Task: estimate the r²SCAN+rVV10 result for triclinic ScSeS [P1̄, triclinic].
Answer: bulk modulus 60 GPa

Task: estimate the hybrid DFT (HSE06) result for orthorhombic Hf₃PtC [Cmcm, orthorhombic].
Answer: calculated VBM–CBM gap 0.0 eV

Q: What does anisotropic Eliashberg theory in PBEsol give for trigonal ordered Zr₀.₂₅Ti₀.₇₅As [P3m1, trigonal]?
A: The Tc (aniso. Eliashberg) is 0.0 K.

Q: What does DFT (r2SCAN) give for a (210)-oriented surface of tetragonal Mn₈Rh [I4/mmm, tetragonal]?
A: The γ_surf is 1.8 J/m2.

Task: estimate the hybrid DFT (HSE06) result for Ag2CrO4 [Pnma].
Answer: calculated VBM–CBM gap 2.9 eV
In experiments on it, the band gap is 1.75 eV.

Q: What does DFT (r2SCAN) give for hexagonal La₃Cu₂Ge₄ [P6̄2m, hexagonal]?
A: The E_form is -0.8 eV atom⁻¹.

Task: estimate the DFT (r2SCAN) result for a (310)-oriented surface of monoclinic Ti₅Ru [C2/m, monoclinic].
Answer: workfunction 4.3 eV

Q: What does r²SCAN+rVV10 give for cubic CdSc₂O₄ [Fd3̄m, cubic]?
A: The V/N is 13 Å^3/atom.

Q: What does phonons at Γ and the response to a field (r²SCAN+rVV10) give for orthorhombic CsLaZnTe₃ [Cmcm, orthorhombic]?
A: The εs (AMSET input) is 11.1 and the ħω_po is 16 meV.

Q: What does PBE0 give for trigonal Mg₃SeS₂ [P3̄m1, trigonal]?
A: The E_form is -1.5 eV atom⁻¹.

Task: estimate the phonons alone in r²SCAN, at 300 K result for CuAl2-type Ta₂Ni [I4/mcm, tetragonal].
Answer: electron λ_mfp (300 K, r2SCAN) 3.1 nm

Q: What does DFT (r2SCAN) give for orthorhombic Fe₃Pd₅ [Cmmm, orthorhombic]?
A: The density is 10.32 g/cc, the energy above the convex hull of competing phases is 19 meV atom⁻¹, the cohesive energy is 4.45 eV atom⁻¹ and the density of states at the Fermi energy is 0.61 per eV per atom.

Q: What does DFT (r2SCAN) give for a (011)-oriented surface of orthorhombic HgTl₅Te₂ [Pbam, orthorhombic] (remark: perhaps lowered by a distortion)?
A: The γ_surf is 0.2 J/m2.

Q: What does HSE06+D3 give for PdTeBr2 [P-1]?
A: The V/N is 26 Å^3/atom.

Task: estimate the DFT-LDA result for cubic Y₄BiTe₃ [Pm3̄m, cubic].
Answer: spin-fluctuation contribution μs to the electron-electron repulsion 0.08

Task: estimate the r²SCANh result for ZnGeO₃ ilmenite (remark: without LO-TO splitting).
Answer: maximum zone-center phonon frequency (no LO-TO splitting) 727 1/cm

Q: What does hybrid DFT (HSE06) give for Cu2BeGeS4 [I-4] (temperature: 300)?
A: The lattice thermal cond. κ_latt ∥ c (T = 300 K, HSE06, Boltzmann eq.) is 7.35 W/(m K).

Task: estimate the DFT (r2SCAN) result for orthorhombic Sr₂AlGe₃ [Pnma, orthorhombic].
Answer: calculated VBM–CBM gap 0.0 eV

Q: What does DFT (r2SCAN) give for a (100)-oriented surface of tetragonal ScHf₂Sn [P4/mmm, tetragonal]?
A: The γ_surf is 1.6 J/m2.

Task: estimate the DFT (r2SCAN) result for a (001)-oriented surface of perovskite HoScO₃.
Answer: γ_surf 1.5 J/m2

Q: What does HSE06+D3 give for tetragonal LaVO₄ [I4₁/amd, tetragonal]?
A: The V/N is 15 Å^3/atom.
Experimentally, LaVO4 (P21/c) has a volume of 13.91 Å³/atom (diffraction).

Q: What does r²SCAN+rVV10 give for monoclinic ordered GaTe₀.₂₅Se₀.₇₅ [Cm, monoclinic]?
A: The lowest Γ-point optical vibrational wavenumber is 54 1/cm, the maximum zone-center phonon frequency with LO-TO splitting is 302 1/cm and the cross-plane static permittivity εs is 6.48.

Q: What does Boltzmann equation in r²SCAN+U give for triclinic Fe₃Ga₂(PO₄)₄ [P1̄, triclinic] (temperature: 300)?
A: The average frequency-normalised phonon broadening at 300 K from r2SCAN+U Boltzmann transport calculations is 3.40 % and the coherence fraction κC/κL at 300 K (r2SCAN+U, BTE) is 18.17 %.

Task: estimate the perturbation theory (r²SCAN) result for MgCd3Se4 [P-43m].
Answer: ε_inf specified in the AMSET settings 5.7